KCu4Se3 (P4/mmm): calculated and measured properties

Mean speed of sound. Calculations give 1.9 km/s with r2SCAN. Measurements give 1.828 km/s (polycrystal, ultrasonic measurement) and 1.755 km/s (polycrystal, ultrasonic measurement).

Shear modulus. Calculations give 16 GPa with r2SCAN and 17 GPa with PBEsol. Measurements give 13 GPa (polycrystal, from ultrasonic sound velocities).

Band gap. Calculations give 0.00 eV with rev-vdW-DF2, 0.00 eV with PW91, 0.00 eV with r2SCAN, 0.00 eV with r2SCAN+rVV10, 0.00 eV with PBEsol, 0.00 eV with PBE, 0.00 eV with r2SCAN+D3(BJ), 0.00 eV with optB86b-vdW and 0.00 eV with revPBE. Measurements give 0 eV (metallic, no gap).